Simulation summary

Sc4AlN5 (I4/mmm); SevenNet-l3i5+D3(BJ) (machine-learned potential); elastic constant C44: 154.0 GPa; Poisson's ratio (Hill average): 0.223; longitudinal speed of sound in a polycrystal: 9.879 km/s; transverse speed of sound in a polycrystal: 5.896 km/s; elastic Debye temperature: 881.1 K
Cu4ScGa3O8 (P-3m1); SevenNet-l3i5 (machine-learned potential); elastic constant C44: 27.21 GPa; Poisson's ratio (Hill average): 0.349; longitudinal speed of sound in a polycrystal: 6.239 km/s; transverse speed of sound in a polycrystal: 3.007 km/s; elastic Debye temperature: 442.4 K
CrFeN2 (P-4m2); PET-OMat-S (machine-learned potential); elastic constant C44: 54.87 GPa; Poisson's ratio (Hill average): 0.396; longitudinal speed of sound in a polycrystal: 6.726 km/s; transverse speed of sound in a polycrystal: 2.791 km/s; elastic Debye temperature: 437.6 K
MnNi2 (I4/mmm); MEAM (force field) (remark: not the ground state); elastic constant C44: 86.71 GPa
GaInSb2 (P3m1); PET-OMAD-S (machine-learned potential); elastic constant C44: 18.97 GPa; Poisson's ratio (Hill average): 0.290; Vickers hardness (empirical estimate): 3.227 GPa; longitudinal speed of sound in a polycrystal: 3.580 km/s; transverse speed of sound in a polycrystal: 1.948 km/s; elastic Debye temperature: 204.7 K
Ag3BiS3 (R3c); PET-OMat-S (machine-learned potential); elastic constant C44: 7.54 GPa; Poisson's ratio (Hill average): 0.349; longitudinal speed of sound in a polycrystal: 2.265 km/s; transverse speed of sound in a polycrystal: 1.089 km/s; elastic Debye temperature: 127.0 K
Cd5Zn3S7Se (R3m); Stillinger-Weber (force field); elastic constant C44: 34.25 GPa; Poisson's ratio (Hill average): 0.271; longitudinal speed of sound in a polycrystal: 5.110 km/s; transverse speed of sound in a polycrystal: 2.866 km/s; elastic Debye temperature: 333.1 K
La4InSnGe4 (P4/m); PBE; elastic constant C44: 40.67 GPa
TaNb6C7 (R-3m); PET-MAD-S 1.6 (machine-learned potential); elastic constant C44: 171.3 GPa
InAlO3 (R-3c); MACE-MPA-0 (machine-learned potential); elastic constant C44: 77.74 GPa; Poisson's ratio (Hill average): 0.370; longitudinal speed of sound in a polycrystal: 6.278 km/s; transverse speed of sound in a polycrystal: 2.848 km/s; elastic Debye temperature: 440.0 K
Mn (Fm-3m); PBEsol; elastic constant C44: 195.1 GPa; Poisson's ratio (Hill average): 0.303; longitudinal speed of sound in a polycrystal: 7.524 km/s; transverse speed of sound in a polycrystal: 4.000 km/s; elastic Debye temperature: 610.6 K; vs observed: Mn (A12, I-43m): transverse speed of sound = 3280 m/s, or 3.28 km/s; Mn (I-43m): Poisson's ratio = 0.24 (polycrystal, derived from measured elastic moduli), longitudinal speed of sound = 5.56 km/s (298 K), Debye temperature = 418 K
ZnSiPAs (R3m); PET-OMat-S (machine-learned potential); elastic constant C44: 36.03 GPa; Poisson's ratio (Hill average): 0.331; longitudinal speed of sound in a polycrystal: 5.092 km/s; transverse speed of sound in a polycrystal: 2.558 km/s; elastic Debye temperature: 309.5 K
anatase HfO2; SevenNet-0 (machine-learned potential); elastic constant C44: 30.06 GPa; Poisson's ratio (Hill average): 0.374; longitudinal speed of sound in a polycrystal: 5.397 km/s; transverse speed of sound in a polycrystal: 2.422 km/s; elastic Debye temperature: 335.7 K; vs observed: HfO2 (P21/c): Debye temperature = 484 K (polycrystal, from elastic constants, from sonic-resonance elastic moduli); HfO2 (phase not stated): Poisson's ratio = 0.2
In3GaSb4 (R3m); PET-OMat-S (machine-learned potential); elastic constant C44: 15.91 GPa; Poisson's ratio (Hill average): 0.298; Vickers hardness (empirical estimate): 2.709 GPa; longitudinal speed of sound in a polycrystal: 3.412 km/s; transverse speed of sound in a polycrystal: 1.831 km/s; elastic Debye temperature: 186.2 K
CrNbN2 (R-3m); MACE-MPA-0 (machine-learned potential); elastic constant C44: 141.9 GPa; Poisson's ratio (Hill average): 0.364; longitudinal speed of sound in a polycrystal: 7.219 km/s; transverse speed of sound in a polycrystal: 3.334 km/s; elastic Debye temperature: 524.4 K
ZnSnAs2 (I-42d), on the lattice of ZnGeAs2; PET-OMat-S (machine-learned potential); elastic constant C44: 39.50 GPa; Poisson's ratio (Hill average): 0.356; longitudinal speed of sound in a polycrystal: 4.590 km/s; transverse speed of sound in a polycrystal: 2.173 km/s; elastic Debye temperature: 253.9 K; vs observed: unstrained ZnSnAs2 (I-42d): transverse speed of sound = 2.49 km/s; unstrained ZnSnAs2 (chalcopyrite, I-42d): Debye temperature = 271 K